DFT results

Compound & Space group & Case & Method & Pourbaix decomposition energy at pH 7 and 0 V [eV atom⁻¹] & Atomic fraction lost to dissolution or gas evolution at pH 7 and 0 V (excluding O and H) [%] & Pilling–Bedworth ratio for the O-containing solids formed at pH 7 and 0 V \\
\hline
Nd3Lu4Mg13 & P4mm & pH: 7 & a Pourbaix diagram (r²SCAN, with tabulated energies of ions and oxides) & 4.79 & 100 & 0.0 \\